{"formula": "orthorhombic CaBr2", "case": "(100) biaxial strain, ε = -1.2%", "xc": "PBEsol", "lowest optical phonon at the zone centre (negative if imaginary) [cm⁻¹]": 38.32}
{"formula": "GaAl2N3", "sg": "P3m1", "case": "strained +4.5% in shear between [11-20] and [1-100]", "xc": "PBEsol", "lowest optical phonon at the zone centre (negative if imaginary) [cm⁻¹]": 143.1, "mean electronic relative permittivity": 5.001, "long-wavelength refractive index (mean over directions)": 2.236, "measured": "GaAl2N3 (alloy, P63mc): refractive index 2.176 (film, in the basal plane, prism coupling at 632.8 nm)"}
{"formula": "Y3AlN4", "sg": "R-3m", "xc": "PBEsol", "lowest optical phonon at the zone centre (negative if imaginary) [cm⁻¹]": 102.2}
{"formula": "Hf2Nb2Si3Ge", "sg": "Pm", "xc": "SevenNet-l3i5 (machine-learned potential)", "lowest optical phonon at the zone centre (negative if imaginary) [cm⁻¹]": 91.84}